Simulation summary

Pd<sub>2</sub>Te [P6<sub>3</sub>/mmc] by SevenNet-l3i5 (machine-learned potential) -> volume 20.0 Å³/atom
Rh<sub>2</sub>Pd<sub>3</sub> [R-3m], +0.8% strain applied along the [1-100] axis by r2SCAN meta-GGA -> volume 14.5 Å³/atom
Fe<sub>14</sub>AlGe [Cmmm] by r2SCAN meta-GGA (remark: doubtful) -> volume 12.0 Å³/atom
LaScH<sub>2</sub>I<sub>4</sub> [C2/m] by r²SCAN+D3(BJ) -> volume 26.9 Å³/atom
ScMg<sub>3</sub>AlO<sub>6</sub> [R3m] by DFT (PBEsol) -> volume 11.2 Å³/atom
V<sub>3</sub>MoC<sub>4</sub> [Imma] by r2SCAN meta-GGA -> volume 9.3 Å³/atom
Cd<sub>5</sub>HgS<sub>5</sub>Se [Cm] by Stillinger-Weber (force field) -> volume 25.4 Å³/atom
Cu<sub>4</sub>ZnCdAl<sub>2</sub>Te<sub>8</sub> [Amm2], (001)-plane biaxial strain: -0.5% by DFT (PBEsol) -> volume 27.1 Å³/atom
LuAuP<sub>2</sub> [P4/nmm] by HISS -> volume 18.0 Å³/atom
La<sub>12</sub>Pb<sub>3</sub>Al [P4/mmm] by PET-MAD-S 1.6 (machine-learned potential) -> volume 32.9 Å³/atom
CsClF<sub>2</sub> [R-3m] by DFT (PBEsol) -> volume 29.4 Å³/atom
TaRh2B4 [Immm] by r²SCAN-L -> volume 9.6 Å³/atom
ScTiCu<sub>4</sub>In<sub>2</sub> [P4/mmm], 100% unlike-species pairs, P4/mmm ordering by SevenNet-l3i5 (machine-learned potential) -> volume 16.0 Å³/atom
VMnGaC [P-3m1] by r2SCAN meta-GGA -> volume 11.5 Å³/atom
Y<sub>2</sub>Fe<sub>8</sub>SiGe [Immm] by DFT (PBEsol) -> volume 13.7 Å³/atom
HgWO4 [I41/a] by MACE-MPA-0 (machine-learned potential) -> volume 13.8 Å³/atom; vs experimental value: HgWO4 (C2/c): volume 13.47 Å³/atom (295 K, diffraction)
Sr<sub>2</sub>ErPt<sub>4</sub>Al<sub>3</sub> [P-4m2] by DFT (PBEsol) -> volume 20.8 Å³/atom
GaAl<sub>4</sub>BAs<sub>6</sub> [P3m1] by HSE06 hybrid DFT -> volume 21.3 Å³/atom
V<sub>4</sub>Pd<sub>4</sub>AgAu<sub>3</sub> [C2] by r2SCAN meta-GGA (remark: doubtful) -> volume 15.4 Å³/atom
Ag<sub>2</sub>CuNTe<sub>4</sub> [I-4] by r2SCAN meta-GGA -> volume 25.4 Å³/atom
C<sub>3</sub>H<sub>4</sub>I<sub>2</sub>O<sub>2</sub> [P2<sub>1</sub>/c] by HSE06+D3 -> volume 17.0 Å³/atom; vs experimental value: volume 16.35 Å³/atom (130 K, diffraction)
Mn<sub>2</sub>HfZr<sub>2</sub>S<sub>8</sub> [C2/m] by DFT-LDA (remark: doubtful) -> volume 18.1 Å³/atom
Bi<sub>8</sub>Te<sub>3</sub> [R-3m], -2% strain applied along the [0001] axis by SevenNet-0+D3(BJ) (machine-learned potential) -> volume 33.9 Å³/atom
purple plague (AuAl2) [Fm-3m], -2% uniaxial strain along [110] by MACE-MPA-0 (machine-learned potential) -> volume 18.4 Å³/atom; vs experimental value: unstrained AuAl2 (Fm-3m): volume 18.00 Å³/atom (diffraction)
SnHg<sub>3</sub>S<sub>4</sub> [Fmm2] by DFT (PBEsol) -> volume 27.2 Å³/atom
hexagonal CsNiF<sub>3</sub> [P6<sub>3</sub>/mmc], FM ordering by r²SCAN+rVV10 -> volume 16.9 Å³/atom; vs experimental value: CsNiF3 (P63/mmc): volume 17.60 Å³/atom (diffraction)
V<sub>3</sub>MnGa<sub>2</sub>C<sub>2</sub> [P-3m1], 0% unlike-species pairs, P-3m1 ordering by r2SCAN meta-GGA -> volume 11.7 Å³/atom
CaH<sub>2</sub> [Fm-3m], (001)-plane biaxial strain: +1% by HSE06 hybrid DFT -> volume 13.5 Å³/atom; vs experimental value: unstrained CaH2 (Pnma): volume 12.23 Å³/atom (293 K, diffraction)
AgCuHgGeSe4 [C2] by DFT (PBEsol) -> volume 24.3 Å³/atom
Ru2PtCu4Al3 [P3m1] by r2SCAN meta-GGA -> volume 14.8 Å³/atom
SnGe<sub>11</sub> [C222] by r2SCAN meta-GGA -> volume 23.8 Å³/atom
CdCl<sub>2</sub> [R-3m] by optB88-vdW -> volume 25.3 Å³/atom; vs experimental value: volume 24.94 Å³/atom (diffraction)